Computed values

Experiment gives unstrained GaAs (F-43m) a volume of 22.59 Å³/atom (diffraction). Calculations on zinc-blende GaAs in F-43m (-3% uniaxial strain along [111]) with DFT-PBE yield an atomic volume of 23.3 A^3/atom.